First-principles data

KAgGa₂S₄ in I4̄2m, #121 by AM05 → cell volume per atom 23.6 Å³/atom
Ti₂Pt in I4/mmm, #139 by r2SCAN → cell volume per atom 15.9 Å³/atom
Tl₂Ga₂S₃Se in R3m, #160 by SevenNet-l3i5+D3(BJ) (machine-learned potential) → cell volume per atom 28.4 Å³/atom
YSeO₃F in P2₁/m, #11, -1.5% uniaxial strain along [100] by PET-MAD-S 1.6 (machine-learned potential) → cell volume per atom 16.6 Å³/atom
SnPtS₂Se₂ in P3̄m1, #164 by rVV10 (remark: doubtful: it relaxed to a cell whose proportions differ from the given one's by over 8%) → cell volume per atom 22.8 Å³/atom
V₆C₃N in R3, #146 by r2SCAN+SOC → cell volume per atom 10.0 Å³/atom
MgYAu₂ in Fm3̄m, #225 by LDA → cell volume per atom 19.4 Å³/atom
RbC₂N₂Br in C2/m, #12, -2.25% biaxial strain in the (001) plane by WC (remark: doubtful) → cell volume per atom 28.3 Å³/atom
BaZnO₂ in Cmcm, #63, -0.5% biaxial strain in the (001) plane by PBEsol → cell volume per atom 15.2 Å³/atom; vs lab value: unstrained BaZnO2 (P3121): volume = 16.84 Å³/atom (diffraction)
TiVRhPt in Pmmm, #47 by PBEsol → cell volume per atom 14.1 Å³/atom
Ta₂Ru₃Al in Cmmm, #65 by HSE06 → cell volume per atom 14.8 Å³/atom
LaAuZnGa₂ in I4̄m2, #119 by HSE12+SOC → cell volume per atom 20.3 Å³/atom
Y₂RuFeZn in Imm2, #44 by PBEsol → cell volume per atom 18.7 Å³/atom
Sr₃Y₄O₉ in R3, #146 by SevenNet-l3i5 (machine-learned potential) → cell volume per atom 16.5 Å³/atom
In₃Al₃NP₅ in P3m1, #156, +1.5% uniaxial strain along [1-100] by HSE06 → cell volume per atom 21.4 Å³/atom
SrGeBr₆ in Fm3̄m, #225 by BEEF-vdW → cell volume per atom 44.1 Å³/atom